| compound | symmetry | system | experiment | method | cell volume per atom [Å3/atom] |
|---|---|---|---|---|---|
| orthorhombic GaGe2V9 | Pmmm | - | - | PBE | 13.6 |
| orthorhombic CdF4Mg | Cmmm | biaxially strained by -3% in the (010) plane | - | PBE | 13.0 |
| trigonal Ir3Ni2RuSi3 | P3m1 | - | - | PBEsol | 14.1 |
| beta-silicon nitride | - | biaxially strained by -2.4% in the (10-10) plane | unstrained Si3N4 (P63/m): volume = 10.42 Å³/atom (diffraction) | non-SCC DFTB (tight binding) | 10.2 |
| blue gold (AuIn2) | - | - | volume = 22.91 Å³/atom (diffraction) | WC | 23.3 |
| A15 V3Ga | Pm-3n | - | - | SevenNet-l3i5 (machine-learned potential) | 13.7 |
| hexagonal tungsten dioxide | P6_3/mmc | - | WO2 (P21/c): volume = 11.09 Å³/atom (diffraction) | optB88-vdW | 11.5 |
| HfTi3Si4 | Pm | - | - | LDA | 14.8 |
| orthorhombic AsPTa2 | Imm2 | - | - | PBE | 16.8 |
| GeSi6C | Pm | - | - | GFN1-xTB (tight binding) | 19.3 |
| cubic tungsten carbide | - | biaxially strained by -0.5% in the (110) plane | unstrained WC (P-6m2): volume = 10.38 Å³/atom (300 K, diffraction) | MACE-MPA-0 (machine-learned potential) | 10.2 |
| orthorhombic GaInTe2 | I222 | at p = 4 GPa | - | PBE | 27.6 |
| InGaAl2PAs3 | Amm2 | - | - | MACE-MPA-0 (machine-learned potential) | 24.2 |
| monoclinic lutetium scandate | P2/m | - | - | PBEsol | 11.7 |
| orthorhombic Hf2N4RuZr | Pmmm | biaxially strained by -1.6% in the (001) plane | - | PBE | 11.2 |
| HfTiN2 | P4/mmm | at 4 GPa | - | PET-OMat-S (machine-learned potential) | 10.6 |